DFT results

At the r2SCAN level, Ti₂PtAl₃ (P6₃/mmc) shows a density of states within about 0.4 eV of the Fermi energy of 0.527 states/eV per atom, a spin polarization ratio near the Fermi energy of -16.22 % and a largest atomic spin magnetic moment of 0.910 Bohr magnetons. At the SevenNet-0 (machine-learned potential) level, Ni₃Fe (Pmmn) (under biaxial strain of -3% in the (001) plane) shows a volume of 11 A^3/atom. Experimentally, unstrained Ni3Fe (Pm-3m) has a volume of 11.14 Å³/atom (diffraction). According to G0W0+BSE, Ba₃V₂O₈ (R3̄m) (under biaxial strain of -1% in the (0001) plane) has an Eb (lowest direct exciton) of 1.947 eV, an optical gap (lowest bright exciton) of 4.593 eV and a refractive index at λ = 589 nm from the Bethe–Salpeter equation of 1.937. At the r2SCAN level, Ca₂AuCu₄As₃ (P4̄m2) shows a unit cell dimension a of 4.146 Å, a c-axis length of 10.32 Å, a ρ_calc of 7.079 g/cm3, an avg. NN distance rNN of 2.563 Å, a distance from copper to the closest atom in its first coordination shell of 2.326 Å and a largest Cu–ligand distance in the first coordination shell of 2.531 Å. At the MACE-MPA-0 (machine-learned potential) level, SrMnNiAs2 (I-4m2) (remark: doubtful: it relaxed to a cell whose proportions differ from the given one's by over 8%) shows a bulk modulus of 53 GPa. At the HSE06 level, A15 V₃Ge (+3% [110] uniaxial strain, lateral dimensions fixed) shows a density of states within about 0.2 eV of the Fermi energy of 0.905 states/eV per atom. At the r2SCAN+SOC level, Mg₄IrAuIn₂ (P6̄m2) shows a density of states within about 0.2 eV of the Fermi energy of 0.348 states/eV per atom. According to LDA, IrNi₃Au₆Al₂ (P3m1) has a density of states within about 0.4 eV of the Fermi energy of 0.671 states/eV per atom.